{"compound": "MgZn3O4", "space_group": "P-43m, #215", "system": "neutral interstitial copper atom, 32 atoms/cell", "method": "PBE", "displacement d_max of the most displaced host atom [Å]": 0.826}
{"compound": "W4CrN5", "space_group": "Amm2, #38", "system": "oxygen incorporated on the nitrogen sublattice (site 3 of 5), dopant: O, 20%", "method": "PBEsol", "remark": "doubtful: differences from other cells or methods may come from unequal k-meshes, smearings or other settings", "largest local spin magnetic moment μ_spin [μ_B]": 2.134}
{"compound": "GaAsP2", "space_group": "Cm, #8", "method": "PET-OMat-S+D3(BJ) (machine-learned potential)", "ΔHf [eV atom⁻¹]": -0.02}
{"compound": "Cd2SbTaAs4", "space_group": "Pmm2, #25", "method": "PBEsol", "lattice constant a [Å]": 4.200, "unit-cell edge length b [Å]": 8.869, "lattice parameter c [Å]": 5.952}
{"compound": "SnGeSSe3", "space_group": "Pm, #6", "system": "sheet, 2 monolayers", "method": "rev-vdW-DF2", "remark": "doubtful", "ionization potential (IP) [eV]": 5.80}
{"compound": "TiSnSSe3", "system": "sheet", "method": "PBE", "calculated gap between the highest occupied and lowest unoccupied levels [eV]": 0.000}
{"compound": "CoNiGeSi", "space_group": "P2_1, #4", "system": "(100)-oriented surface, 4.6 Å thick", "method": "PBEsol", "density of states within about 0.2 eV of the Fermi energy [states/eV per atom]": 0.645}
{"compound": "Rb2NiF6", "space_group": "Fm-3m, #225", "system": "oxygen incorporated on the fluorine sublattice, dopant: O, 16.7%", "method": "PBEsol+U", "calculated gap between the highest occupied and lowest unoccupied levels [eV]": 0.000}
{"compound": "MgScGaO4", "space_group": "R3m, #160", "system": "(11-20)-oriented surface, 4.9 Å thick", "method": "LDA", "electron affinity (EA) [eV]": 2.91}
{"compound": "omega-Ti", "lab value": "Ti (P63/mmc): volume 17.64 Å³/atom (diffraction)", "method": "RPBE", "volume [Å3/atom]": 17.6}
{"compound": "InGaNAs", "space_group": "P3m1, #156", "method": "LDA", "density of states within about 0.2 eV of the Fermi energy [states/eV per atom]": 0.110}
{"compound": "NdGaO3", "space_group": "R-3c", "lab value": "NdGaO3 (Pnma): ordered moment 1.1 μB (for Nd, roughly, below about 1 K, by neutron diffraction, on a powder)", "method": "PBEsol", "largest local spin magnetic moment μ_spin [μ_B]": 2.831}
{"compound": "TaNb5O15", "space_group": "P1", "method": "r²SCAN", "hole eff. mass (directional harmonic avg.) [m_e]": 2.013, "ΔH_mix relative to Ta2O5 (Cm) and Nb2O5 (Cm) [meV per atom]": -2.272}
{"compound": "Si3As4", "space_group": "P-43m, #215", "method": "r²SCAN", "polycrystalline P-wave velocity [km s⁻¹]": 5.514, "S-wave velocity of the polycrystalline material [km s⁻¹]": 3.327, "ΘD (elastic) [K]": 393.2}
{"compound": "WTiO4", "space_group": "Pmn21", "system": "(100) surface, 4.3 Å film", "method": "r²SCAN", "average nearest-neighbor distance [Å]": 1.838, "film thickness (nucleus to nucleus) [Å]": 4.800, "shortest interatomic distance d_min [Å]": 1.731}
{"compound": "Sn3Si5", "space_group": "P-43m, #215", "method": "PBE", "mass density [g cm⁻³]": 3.992, "average nearest-neighbor distance [Å]": 2.492, "lattice constant a [Å]": 5.911, "mean nearest-neighbour (NN) distance of silicon for a coordination number of 4 [Å]": 2.534, "mean nearest-neighbour (NN) distance of tin for a coordination number of 4 [Å]": 2.609}